Calculated properties

r²SCAN+rVV10 gives NiI2 [Fd-3m] a net magnetic moment μ of 0.00 μB/atom. r²SCAN predicts that LaPtGe [R32] has a net magnetic moment μ of 0.00 μB/atom. r²SCAN+rVV10 gives CuSn [P-6m2] a net magnetic moment μ of 0.00 μB/atom. r²SCAN predicts that PbCdO2F2 [Fdd2] has a net magnetic moment μ of 0.00 μB/atom. HSE predicts that ordered Cu3Ta0.5Nb0.5S4 [P-4m2] has a net magnetic moment μ of 0.00 μB/atom. GGA-PBE predicts that L21 Co2ZrSn has a net magnetic moment μ of 0.50 μB/atom. Measurements on it find a saturation moment per atom of 0.41 μB. r²SCAN+U gives LiNiVF7 [C2] a net magnetic moment μ of 0.00 μB/atom. r²SCAN+rVV10 gives BiHgO2I [C2/c] a net magnetic moment μ of 0.00 μB/atom.